SevenNet-0 (machine-learned potential) run on hexagonal WPt5 (No. 189), uniaxially strained by +1% along [1-100] finished: minimum optical phonon frequency ω_min at the Γ point (imaginary modes negative) = 60.82 cm^-1
r2SCAN run on tetragonal Rb2SeCl4IBr (No. 107) finished: volume = 32 A^3/atom
SevenNet-l3i5 (machine-learned potential) run on HgTl2PbCl4 (C2/m), -3% biaxial strain in the (100) plane finished: volume = 34 A^3/atom
LDA run on tetragonal CrNi4 (No. 87) finished: density of states N(E) averaged over approximately E_F ± 0.4 eV = 1.341 states/eV per atom
r2SCAN run on trigonal Zr3C2 (No. 164), +1.5% isotropic strain within the (11-20) plane finished: lattice constant a = 3.381 Å, length of lattice vector c = 8.222 Å, crystal density = 6.142 g/cm^3, mean nearest-neighbor separation = 2.287 Å, smallest first-neighbour distance of carbon = 2.259 Å, first-shell C bond distance (max.) = 2.421 Å
LDA run on NiCu3Ag2 (P-3m1), +2% uniaxial strain along [0001], other dimensions held finished: density of states N(E) averaged over approximately E_F ± 0.2 eV = 0.479 states/eV per atom
HSE06 run on tetragonal LaTa2Ru3 (No. 123) finished: density of states N(E) averaged over approximately E_F ± 0.4 eV = 0.449 states/eV per atom, frequency of the highest optical mode at Γ in the computed cell = 248.8 cm^-1
r2SCAN+D3(BJ)-ATM run on monoclinic Y3Sc2InN6 (No. 12) (remark: doubtful) finished: average ε_∞ = 8.669, direction-averaged n(0) = 2.944
r2SCAN run on tetragonal ZnTiTa (No. 129) finished: resistivity ρ at 300 K = 31 uOhm cm
HSE06 run on PtSn2 (I4/mcm) finished: volume = 21 A^3/atom [observed: PtSn2 (Fm-3m): volume = 22.25 Å³/atom (diffraction)]
r2SCAN+D3(BJ) run on GeInSbSe (P3m1) finished: calculated minimum direct energy gap = 0.585 eV
PBEsol run on tetragonal Au2NiIn (No. 119), at the lattice parameters of Au2AgIn finished: product of resistivity and electron mean free path, averaged over directions = 11.23 10⁻¹⁶ Ω m², basal-plane ρλ = 13.61 10⁻¹⁶ Ω m², c-axis resistivity scaling figure of merit (ρ_0λ) = 8.313 10⁻¹⁶ Ω m²
TM run on Pt6Al2B (Fm-3m) finished: calculated bandgap = 0.0 eV
rVV10 run on ScTlTe3 (Cmc21) finished: density of states N(E) averaged over approximately E_F ± 0.2 eV = 0.240 states/eV per atom
r2SCAN run on rhombohedral NaFe2IO6 (No. 146) finished: calculated bandgap = 1.8 eV
HSE06+D3(BJ) run on rhombohedral Ca2P (No. 166) finished: density of states N(E) averaged over approximately E_F ± 0.4 eV = 0.424 states/eV per atom, frequency of the highest optical mode at Γ in the computed cell = 302.9 cm^-1
PBEsol+DMFT run on ilmenite-type NaNbO3 (R-3) finished: max. long-lived d moment (PM state) = 0.014 μ_B, maximum instantaneous local moment of a d shell = 1.363 μ_B
HSE06+D3(BJ) run on ZrMoS4 (Pmmn), +3.6% uniaxial strain along [100], other dimensions held finished: E_strain = 13.74 meV atom⁻¹, uniaxial stress (+ tensile, − compressive) = 6.194 GPa
r2SCAN run on monoclinic TiNbGe2Si2 (No. 5) finished: volume = 15 A^3/atom
optB86b-vdW run on Sn2Cd3SSe4 (Imm2) finished: m_h* (harmonic average over directions) = 0.852 m_0
PBEsol run on Al4PAs2Sb (I-42m) finished: E_form = -0.4 eV atom⁻¹
optB86b-vdW run on B2 ZrCo (Pm-3m) (remark: not the ground state) finished: total magnetic moment per atom = 0.2 μB per atom
rVV10 run on monoclinic NiPSe3 (No. 12), +1.2% isotropic strain within the (001) plane (remark: not the ground state) finished: minimum optical phonon frequency ω_min at the Γ point (imaginary modes negative) = 67.57 cm^-1
GAM run on monoclinic Ba2Ca2Ag4AsP3 (No. 8) (remark: doubtful: the gap is so narrow that the bands may be inverted) finished: m_h* (harmonic average over directions) = 0.107 m_0
PBEsol run on hexagonal Ti4C2GeZn (No. 187) finished: minimum optical phonon frequency ω_min at the Γ point (imaginary modes negative) = 90.25 cm^-1, ab-plane electron-phonon resistivity at 300 K = 16.24 uOhm cm, c-axis ρ_e-ph at 300 K = 114.3 uOhm cm, λ_e-ph = 0.292, 300 K electron mean free path = 8.587 nm
PBEsol+DMFT run on orthorhombic Mn2Co3Al (No. 65), +2.25% biaxial strain parallel to (100), zero out-of-plane strain finished: calculated bandgap = 0.0 eV
rSCAN run on rhombohedral Mg3BeSe2Te2 (No. 160) (remark: doubtful: it includes the strain energy of another functional's geometry) finished: E_form = -1.1 eV atom⁻¹
HSE06 run on tetragonal ScTa2Al4 (No. 139) finished: calculated bandgap = 0.0 eV
PBEsol run on Hf2MnRu (Fm-3m), on the lattice of Ta2MnRu (remark: without LO-TO splitting) finished: highest-frequency Γ mode without LO–TO splitting = 238 cm^-1
PBEsol run on orthorhombic Al4CS4 (No. 36) finished: m_h* (harmonic average over directions) = 0.839 m_0, VRH shear modulus G = 36.39 GPa, VRH-averaged elastic modulus E = 92.59 GPa, frequency of the highest optical mode at Γ in the computed cell = 727.8 cm^-1, Poisson's ratio ν_H in the Hill approximation = 0.272, aggregate compressional wave velocity V_P = 7.057 km/s
r2SCAN+SOC run on BaPdCuGa (R3m), -3% biaxial strain in the (0001) plane (remark: doubtful) finished: E_strain = 19.99 meV atom⁻¹
PBEsol run on rhombohedral Ti4Pt (No. 166) finished: minimum optical phonon frequency ω_min at the Γ point (imaginary modes negative) = 146.9 cm^-1